DFT results

Compound	Symmetry	Case	Theory	Remark	Calculated band-gap energy [eV]	expt.
Ga2B3N5	Cm	-1.5% biaxial strain in the (010) plane	hybrid DFT (HSE06)	-	4.44	-
barium cobalt silicide (BaCo2Si)	P63/mmc	under biaxial strain of -3.6% in the (0001) plane	DFT (LDA)	-	0.00	-
Ca4Ti3O10	I4/mmm	at 10 GPa	DFT (r2SCAN)	-	2.38	-
Pb3Hg4STe6	R3m	in the Cd3Hg4STe6 lattice	hybrid DFT (HSE06)	doubtful: a control may not isolate what it is meant to, or may not be quite as described	0.35	-
titanium sesquisulfide (Ti2S3)	R-3	uniaxial strain ε = +1.5% along [11-20]	BEEF-vdW	-	0.00	-
MoTi2SSe5	P3m1	-	hybrid DFT (HSE06)	-	0.00	-
BaMoPO6	P-31c	in the BaMoAsO6 lattice	DFT (r2SCAN)	-	1.08	-
silver aluminum tin antimonide (Ag4AlSnSb2)	P-4m2	in the Ag4InSnSb2 lattice	hybrid DFT (HSE06)	-	0.00	-
intermetallic SrIn6Zn4	P-6m2	-	DFT (PBEsol)	-	0.00	-
C6H11NSe5	P1	at 4 GPa	r²SCAN+D3(BJ)	-	1.39	-
Ga7AlTe3Se5	P3m1	+1.5% biaxial strain parallel to (0001), zero out-of-plane strain	HSE06+D3(BJ)	-	1.07	-
C5H13N3O3	P-1	under biaxial strain of -2% in the (001) plane	HSE06+D3(BJ)	-	5.75	-
magnesium hexafluorostannate (MgSnF6)	Fm-3m	-	hybrid DFT (HSE06)	-	7.48	-
barium platinum silicide (BaPtSi3)	I4mm	-	AM05	-	0.00	band gap = 0 eV (a metal, no gap)
MgZnSSe	Pm	+1.6% biaxial strain parallel to (001), zero out-of-plane strain	GW (G₀W₀@r²SCAN)	-	3.52	-
cobalt thiogallate (CoGa2S4)	P-3m1	-	DFT (LDA)	-	0.00	-
scandium(III) oxide (Sc2O3)	Pbca	-	DD-r²SCANH	-	6.59	Sc2O3 (cubic, Ia-3): band gap = 6.0 eV
Ba2LuBiAu2Te6	C2/m	-	hybrid DFT (HSE06)	-	1.29	-
intermetallic Lu3PdNi2	P4/mmm	under biaxial strain of -2% in the (100) plane	hybrid DFT (HSE06)	-	0.00	-
AgLi2IrH6	P-3m1	+0.5% biaxial strain in the (0001) plane	hybrid DFT (HSE06)	-	3.13	-
SiSn	Cm	under biaxial strain of -0.5% in the (001) plane	DFT (LDA)	-	0.00	-
Al7Sb5As2	R3m	under biaxial strain of +1% in the (0001) plane	TPSSh	-	1.17	-
MnAs2O6	P-31m	↑↑ spin arrangement	hybrid DFT (HSE06)	-	2.79	-
intermetallic AuAg	I41/amd	I41/amd symmetry prior to optimization	DFT (r2SCAN)	-	0.00	-